DFT results

Crystal & Space group & Case & Theory & Remark & Result & experimental value \\
\hline
Mg$_{2}$MnIr$_{5}$B$_{2}$ & P4/mbm & B$_{\mathrm{Mn}}^{0}$ defect, 40-atom host supercell, chemical potentials taken from the elemental phases & DFT-PBEsol & not the ground state & formation enthalpy 0.43 eV & - \\
(11$\bar{2}$0)-oriented HgZn$_{3}$Se$_{4}$ surface & P3m1 & 10.1 Å thin film & hybrid DFT (HSE06) & - & electron affinity 3.94 eV & - \\
B2 ZrZn & - & Ga$_{\mathrm{Zn}}$ defect, substitution level 1/16 & r2SCAN+D3(BJ)-ATM & - & substitution energy -0.53 eV & - \\
YScGa & P4/nmm & - & DFT (r2SCAN) & - & a-axis lattice constant 4.275 Å; lattice parameter c 7.905 Å & - \\
(11$\bar{2}$0)-oriented BaVAsO$_{6}$ surface & P312 & 10.0 Å thin film & PBEsol+DMFT & - & largest paramagnetic-state d-shell local moment at long times 0.000 Bohr magnetons; largest instantaneous d-shell moment m$_{inst}$ 1.481 Bohr magnetons & - \\
HfTiPd$_{4}$O$_{12}$ & C2/m & - & SG4 & - & mixing enthalpy with respect to P$\bar{3}$1m TiPd$_{2}$O$_{6}$ and P$\bar{3}$1m HfPd$_{2}$O$_{6}$ 7.954 meV atom⁻¹ & - \\
epsilon-FeSi-type NiSi & - & Cu$_{\mathrm{Si}}$ defect, substitution level 1/16 & PET-OMAD-S (machine-learned potential) & - & substitution energy -0.89 eV & - \\
wurtz-stannite Ag$_{2}$CdSiS$_{4}$ & - & Zn$_{\mathrm{Ag}}$ defect, substitution level 1/8 & hybrid DFT (HSE06) & - & theoretical maximum bandgap in the neighbourhood of the Fermi energy 1.987 eV; theoretical occupied-unoccupied gap 0.000 eV & undoped Ag2CdSiS4 (Pmn21): band gap = 2.56 eV (powder, diffuse reflectance) \\